Within PBE, BaPtO2 in R-3m is found to have an enthalpy of formation of -1.4 eV per atom.
ordered BaZr<sub>0.5</sub>Ti<sub>0.5</sub>O<sub>3</sub> in Fm-3m, No. 225 (under biaxial strain of +2% in the (001) plane, other dimensions fixed) was studied in r²SCAN, where its theoretical smallest valence-to-conduction band gap at the same k-point equals 2.639 eV.
CdZn<sub>5</sub>Se<sub>6</sub> in P3m1, No. 156 was studied in PBE0@PBE, where its theoretical band gap equals 2.4 eV. In the lab, CdZn5Se6 (alloy, F-43m) shows a band gap of 2.43 eV (295 K, free-exciton photoluminescence).
Within PBE, HfTaC<sub>2</sub> in P2/m, No. 10 (uniaxially strained by +2.4% along [100]) is found to have a maximum first-shell Hf–neighbour separation r<sub>max</sub> of 2.342 angstrom and an average lateral strain of -0.514 %.